Simulation summary

- ScTi3N5 (Cm): r2SCAN+rVV10 calculated band gap 0.70 eV
- Cs3Fe2O4 (Immm): r2SCAN+rVV10 magnetic moment 0.00 μB/atom
- BaMg2Cu2Sn2 (R-3m): r²SCAN magnetic moment 0.00 μB/atom
- K2CoO3 (Cmcm): r2SCAN+U density 2.85 g/cm³
- RuTiP (Pnma): r2SCAN+rVV10 formation energy -1.12 eV/atom
- ordered BiI0.5Br0.5 (C2/m): r2SCAN+rVV10 volume 38.1 Å³/atom
- AuCs2As (P3121): r²SCAN volume 40.0 Å³/atom
- Mn2CdO3 (Immm): DFT (HSE06) band gap of the HSE06 run from which G0W0 starts 1.41 eV
- MoN (P-6m2): GGA-PBEsol formation energy -0.53 eV/atom [experimental value: MoN (phase not stated): formation enthalpy = -70 kJ/mol]
- CsCl-type RbI (Pm-3m): DD-RSH-CAM with spin-orbit coupling calculated band gap 5.95 eV [experimental value: RbI (Fm-3m): band gap = 6.2 eV (at an uncertain temperature)]
- Hf3N3SeCl (R3m): r2SCAN+rVV10 volume 15.6 Å³/atom
- LuCaNaF6 (P3): PBE0 magnetic moment 0.00 μB/atom
- AuK (I4/mmm): rev-vdW-DF2 density 4.14 g/cm³, energy above competing phases 218 meV/atom
- ZrMoB2 (Pmc21): r²SCAN magnetic moment 0.00 μB/atom
- Ni2LaGe2 (I4/mmm): GGA-PBEsol magnetic moment 0.00 μB/atom
- scheelite-type KIO4: HSE calculated band gap 4.42 eV
- spinel Rh2MgO4: r2SCAN+U volume 11.2 Å³/atom [experimental value: volume = 11.08 Å³/atom (diffraction)]
- ordered Cs0.2Li0.8Cl (Cmmm): GGA-PBE magnetic moment 0.00 μB/atom
- WCdMg2O6 (R3): r²SCAN calculated least direct gap 3.32 eV
- CdLi2Sb (Fm-3m): r²SCAN magnetic moment 0.00 μB/atom
- K2O2 (Cmce): r2SCAN+rVV10 volume 18.4 Å³/atom [experimental value: volume = 19.10 Å³/atom (diffraction)]
- In5Au2Ag3Se10 (Cm): r2SCAN+rVV10 volume 27.1 Å³/atom
- RbSrBr3 (Pnma): r²SCAN formation energy -2.26 eV/atom
- TiNaCs2Cl6 (Fm-3m): GGA-PBE calculated least direct gap 0.17 eV